First-principles data

formula & space group & case & theory & remark & result & measured \\
\hline
Ag3 In1 & I4/mmm, #139 & - & PBEsol & - & resistivity from phonons at 300 K (in the basal plane) 4.767 μΩ cm; resistivity from phonons at 300 K (along c) 5.027 μΩ cm; electron-phonon coupling constant λ 0.297; electrons' mean free path at 300 K 19.25 nm & - \\
Cu2 In2 Sr1 & I4/mmm, #139 & at the lattice parameters of SrIr2In2 & PBEsol & - & resistivity from phonons at 300 K (in the basal plane) 10.49 μΩ cm; resistivity from phonons at 300 K (along c) 16.69 μΩ cm; electron-phonon coupling constant λ 0.369; electrons' mean free path at 300 K 10.09 nm & - \\
In1 Mg5 Zn1 & P4/mmm, #123 & - & r2SCAN & - & resistivity from phonons at 300 K (in the basal plane) 7.213 μΩ cm; resistivity from phonons at 300 K (along c) 6.282 μΩ cm; electron-phonon coupling constant λ 0.343; electrons' mean free path at 300 K 16.75 nm & - \\
Ag4 Mg3 Ti1 & P4/mmm, #123 & - & r2SCAN & - & resistivity from phonons at 300 K (in the basal plane) 21.27 μΩ cm; resistivity from phonons at 300 K (along c) 16.49 μΩ cm; electron-phonon coupling constant λ 0.276; electrons' mean free path at 300 K 7.774 nm & - \\
LaMgAg2In2 & P-3m1 & on the lattice of SrMgAg2In2 & PBEsol & - & resistivity from phonons at 300 K (in the basal plane) 34.87 μΩ cm; resistivity from phonons at 300 K (along c) 53.56 μΩ cm; electron-phonon coupling constant λ 0.692; electrons' mean free path at 300 K 4.049 nm & - \\
Ga2 Pt1 Si1 Sr1 & I4mm, #107 & at the lattice parameters of SrPtAl2Si & PBEsol & - & resistivity from phonons at 300 K (in the basal plane) 17.38 μΩ cm; resistivity from phonons at 300 K (along c) 19.00 μΩ cm; electron-phonon coupling constant λ 0.452; electrons' mean free path at 300 K 7.802 nm & - \\
Hf1 N3 V2 & P-6m2, #187 & - & r2SCAN & - & resistivity from phonons at 300 K (in the basal plane) 31.39 μΩ cm; resistivity from phonons at 300 K (along c) 246.8 μΩ cm; electron-phonon coupling constant λ 0.328; electrons' mean free path at 300 K 5.133 nm & - \\
Au3 Ni1 & P4/mmm, #123 & - & PBEsol & - & resistivity from phonons at 300 K (in the basal plane) 3.207 μΩ cm; resistivity from phonons at 300 K (along c) 3.145 μΩ cm; electron-phonon coupling constant λ 0.101; electrons' mean free path at 300 K 32.54 nm & - \\
C1 Hf1 Sn1 Zr1 & P-3m1, #164 & - & r2SCAN & doubtful & resistivity from phonons at 300 K (in the basal plane) 13.62 μΩ cm; electron-phonon coupling constant λ 0.360; electrons' mean free path at 300 K 9.154 nm & - \\
Hf2TiC3 & I4/mmm & - & r2SCAN & - & resistivity from phonons at 300 K (in the basal plane) 22.24 μΩ cm; resistivity from phonons at 300 K (along c) 19.47 μΩ cm; electron-phonon coupling constant λ 0.250; electrons' mean free path at 300 K 15.96 nm & - \\
Rh1 Sc1 Zn2 & I4/mmm, #139 & at the lattice parameters of ScRhCu2 & PBEsol & - & resistivity from phonons at 300 K (in the basal plane) 13.15 μΩ cm; resistivity from phonons at 300 K (along c) 15.53 μΩ cm; electron-phonon coupling constant λ 0.310; electrons' mean free path at 300 K 10.11 nm & - \\
Ge1 Pt1 Ti1 & P-6m2, #187 & - & r2SCAN & - & resistivity from phonons at 300 K (in the basal plane) 51.10 μΩ cm; resistivity from phonons at 300 K (along c) 24.58 μΩ cm; electron-phonon coupling constant λ 0.241; electrons' mean free path at 300 K 7.037 nm & Ge1 Pt1 Ti1 (Pnma): resistivity = 1085 μΩ cm (polycrystal, 300 K, four-probe) \\
Ba1 La1 Pd2 Sb2 & P-3m1, #164 & - & r2SCAN & - & resistivity from phonons at 300 K (in the basal plane) 17.51 μΩ cm; resistivity from phonons at 300 K (along c) 1383 μΩ cm; electron-phonon coupling constant λ 0.246; electrons' mean free path at 300 K 12.80 nm & - \\
Ga4 Ti2 Zr1 & I4/mmm, #139 & - & r2SCAN & - & resistivity from phonons at 300 K (in the basal plane) 49.43 μΩ cm; resistivity from phonons at 300 K (along c) 22.13 μΩ cm; electron-phonon coupling constant λ 0.443; electrons' mean free path at 300 K 4.079 nm & - \\
Ge2 Hf1 Ni2 Pd1 & P4mm, #99 & (001) biaxial strain, ε = +2% & PBEsol & - & resistivity from phonons at 300 K (in the basal plane) 52.74 μΩ cm; resistivity from phonons at 300 K (along c) 87.87 μΩ cm; electron-phonon coupling constant λ 0.829; electrons' mean free path at 300 K 2.095 nm & - \\
Mo1 Si2 Ti3 & P-3m1, #164 & at the lattice parameters of Ti3MoAl2 & PBEsol & - & resistivity from phonons at 300 K (in the basal plane) 103.4 μΩ cm; resistivity from phonons at 300 K (along c) 69.01 μΩ cm; electron-phonon coupling constant λ 0.763; electrons' mean free path at 300 K 1.718 nm & - \\
Mo1 Nb4 & I4/m, #87 & - & r2SCAN & - & resistivity from phonons at 300 K (in the basal plane) 19.30 μΩ cm; resistivity from phonons at 300 K (along c) 14.74 μΩ cm; electron-phonon coupling constant λ 0.951; electrons' mean free path at 300 K 3.768 nm & - \\
Al3 Cu3 Nb1 W1 & P4mm, #99 & - & r2SCAN & - & resistivity from phonons at 300 K (in the basal plane) 50.70 μΩ cm; resistivity from phonons at 300 K (along c) 83.32 μΩ cm; electron-phonon coupling constant λ 0.649; electrons' mean free path at 300 K 2.438 nm & - \\
Ag5 Au1 & P-62m, #189 & - & PBEsol & - & resistivity from phonons at 300 K (in the basal plane) 2.649 μΩ cm; resistivity from phonons at 300 K (along c) 2.589 μΩ cm; electron-phonon coupling constant λ 0.157; electrons' mean free path at 300 K 36.92 nm & - \\
Au1 Ge2 La1 Mg1 & I-4m2, #119 & - & r2SCAN & - & resistivity from phonons at 300 K (in the basal plane) 125.1 μΩ cm; resistivity from phonons at 300 K (along c) 63.46 μΩ cm; electron-phonon coupling constant λ 1.158; electrons' mean free path at 300 K 2.587 nm & - \\
Pt2Cd & P-3m1 & - & r2SCAN & - & resistivity from phonons at 300 K (in the basal plane) 5.282 μΩ cm; resistivity from phonons at 300 K (along c) 12.54 μΩ cm; electron-phonon coupling constant λ 0.226; electrons' mean free path at 300 K 15.93 nm & - \\
ZrNb2N3 & P-6m2 & - & PBEsol & - & resistivity from phonons at 300 K (in the basal plane) 24.21 μΩ cm; resistivity from phonons at 300 K (along c) 41.05 μΩ cm; electron-phonon coupling constant λ 0.294; electrons' mean free path at 300 K 8.066 nm & - \\
Mo3 Si4 & I4/mmm, #139 & - & r2SCAN & - & resistivity from phonons at 300 K (in the basal plane) 36.09 μΩ cm; resistivity from phonons at 300 K (along c) 40.29 μΩ cm; electron-phonon coupling constant λ 0.185; electrons' mean free path at 300 K 10.46 nm & - \\
Si1 Zn1 Zr1 & P-6m2, #187 & - & PBEsol & - & resistivity from phonons at 300 K (in the basal plane) 22.20 μΩ cm; resistivity from phonons at 300 K (along c) 17.88 μΩ cm; electron-phonon coupling constant λ 0.119; electrons' mean free path at 300 K 20.52 nm & - \\